Calculated properties

Calculations on Cd5 S4 Se1 (R3m) (at 6 GPa) with DFT (PBEsol) yield a lattice constant a of 4.046 Å, a lattice constant c of 49.59 Å, a density of 5.452 g/cm³, a mean distance to the nearest neighbour of 2.468 Å and a mean distance from the Cd site to its 4 nearest neighbours of 2.479 Å. Calculations on Cl8 I3 Sb1 (P-1) with PBE+D3(BJ) yield a lattice constant a of 7.103 Å, a lattice constant b of 7.124 Å, a lattice constant c of 7.699 Å, a density of 3.410 g/cm³, a mean distance to the nearest neighbour of 2.448 Å and a shortest distance from I to its first shell of neighbours of 2.386 Å. Experimentally, it has a = 7.09 Å (single crystal, single-crystal X-ray diffraction, on the paper's own axes). With DFT (PBEsol), we obtain for Ge1 Si6 Sn1 (P-42m) (at 3 GPa) a lattice constant a of 5.531 Å, a lattice constant c of 5.538 Å, a density of 3.527 g/cm³, a mean distance to the nearest neighbour of 2.374 Å, a shortest distance from Si to its first shell of neighbours of 2.350 Å and a longest distance from Si to its first shell of neighbours of 2.504 Å. Calculations on Cu3 Sb1 Se4 (R3m) (at 1.5 GPa) with DFT (PBE) yield a lattice constant a of 3.944 Å, a lattice constant c of 40.76 Å, a density of 5.699 g/cm³ and a mean distance to the nearest neighbour of 2.419 Å. Experimentally, Cu3 Sb1 Se4 (I-42m) at ambient pressure has a density of 6 g/cm³ (298 K, pycnometric).